Simulation summary

compound & symmetry & case & measured & theory & remark & result \\
\hline
nickel metavanadate & - & freestanding sheet, biaxial in-plane strain ε = +1% & - & PBEsol+U & - & maximum local spin moment 1.646 μ_B \\
VNiSi & F-43m & - & - & DFT (PBE) & - & electronic density of states near the Fermi level (within about 0.2 eV) 1.300 states/eV per atom; Fermi-surface average of v$_{F}$ 1.446 10⁵ m/s; degree of spin polarisation around E$_{F}$ 79.80 %; maximum local spin moment 0.768 μ_B \\
ordered In$_{0.5}$Sc$_{0.5}$N & P3m1 & - & - & DFT (PBEsol) & - & G$_{VRH}$ 47.06 GPa; Young's modulus (Voigt–Reuss–Hill average) 126.9 GPa; c$_{11}$ 224.9 GPa; c$_{12}$ 124.2 GPa; c$_{13}$ 106.5 GPa \\
Pd$_{2}$GeIn & C222 & - & - & BLYP & - & theoretical bandgap energy 0.0 eV \\
Sr2HfNbO6 & P4/mmm & - & - & MACE-MPA-0 (machine-learned potential) & - & cell volume per atom 14 Å³ per atom \\
Mg$_{4}$OsN$_{4}$ & P$\bar{4}$3m & - & - & DFT-LDA & doubtful & magnetic moment 0.0 μ_B/atom \\
niobium pentoxide & Pbam & - & Nb2O5 (orthorhombic, Pbam): band gap = 3.5 eV & DFT (PBEsol) & - & theoretical minimum direct band gap 2.385 eV \\
Cs2HgSe & Fm-3m & - & - & HSE06 hybrid DFT & - & theoretical minimum direct band gap 2.537 eV \\
Cr6Ni16Ge7 & I-42m & - & - & DFT (PBE) & - & maximum local spin moment 3.140 μ_B \\
ordered In$_{0.25}$Ga$_{0.75}$Se & P3m1 & - & - & LAK & doubtful: it includes the strain energy of another functional's geometry & E$_{form}$ -0.7 eV atom⁻¹ \\
M'-yttrium tantalate & P2/c & - & optical gap = 5.1 eV (at an unstated temperature, from absorption and luminescence, on a powder) & GLLB-SC & - & theoretical bandgap energy 6.7 eV \\
HfTlAlBi$_{2}$ & P$\bar{4}$m2 & (100) biaxial strain, ε = -2.4% & - & DFT (PBEsol) & - & electronic density of states near the Fermi level (within about 0.2 eV) 0.682 states/eV per atom; ΔE vs. the undeformed cell 7.409 meV atom⁻¹; half-trace of the in-plane stress tensor (compression negative) -1.651 GPa \\
KCd$_{4}$P$_{3}$ & R$\bar{3}$m & - & - & r2SCAN meta-GGA & - & E$_{form}$ -0.3 eV atom⁻¹ \\
Cu2AlGaO4 & P-3m1 & -0.8% biaxial strain in the (10-10) plane & - & SevenNet-l3i5 (machine-learned potential) & - & cell volume per atom 11 Å³ per atom \\
ordered CsPbCl$_{1.5}$Br$_{1.5}$ & P$\bar{4}$m2 & (001) biaxial strain, ε = +2% & unstrained CsPbCl1.5Br1.5 (alloy, Pnma): band gap = 2.6 eV (diffuse reflectance) & HSE06 hybrid DFT & - & theoretical minimum direct band gap 2.787 eV \\
TaNbCN & P$\bar{6}$ & - & - & r2SCAN meta-GGA & doubtful: it includes the strain energy of another functional's geometry & E$_{form}$ -0.8 eV atom⁻¹ \\
Fe$_{2}$CoNi & Cmcm & - & - & DFT-LDA & - & magnetic moment 1.9 μ_B/atom \\
Li$_{4}$Mn$_{5}$Sn$_{3}$O$_{16}$ & Cm & - & - & r2SCAN meta-GGA & - & magnetic moment 0.7 μ_B/atom \\
TiWCN & R3m & - & - & PET-OMat-S (machine-learned potential) & - & cell volume per atom 10 Å³ per atom \\
Mn3AuZn2 & Cmmm & - & - & DFT (PBEsol) & - & unit-cell parameter a 3.843 Å; b 11.58 Å; lattice constant c 3.730 Å; calculated density 9.851 g cm⁻³; average nearest-neighbor distance ⟨d$_{NN}$⟩ 2.652 Å; smallest first-neighbour distance of gold 2.678 Å \\
ordered MoSSe$_{0.5}$Te$_{0.5}$ & P3m1 & (0001) biaxial strain, ε = -0.5% & - & PBE+rVV10L & - & cell volume per atom 20 Å³ per atom \\
rhombohedral bismuth ferrite & - & (0001) biaxial strain, ε = +1.5% & unstrained BiFeO3 (R3c): ordered moment = 3.8 μB (for Fe, approximate) & DFT (PBE) & - & maximum local spin moment 3.714 μ_B; ΔE vs. the undeformed cell 4.480 meV atom⁻¹; half-trace of the in-plane stress tensor (compression negative) 3.943 GPa \\
CuFeOTe & P4/nmm & - & - & rev-vdW-DF2 & - & cell volume per atom 18 Å³ per atom \\
ordered Sr$_{0.5}$Ca$_{0.5}$NbO$_{3}$ & Imm2 & - & - & SevenNet-l3i5 (machine-learned potential) & - & G$_{VRH}$ 52.63 GPa; Young's modulus (Voigt–Reuss–Hill average) 142.6 GPa; ν$_{VRH}$ 0.355; longitudinal sound velocity v$_{l}$ (polycrystalline) 6.743 km/s; v$_{t}$ (polycrystal) 3.195 km/s; Debye characteristic temperature from elastic data 453.0 K \\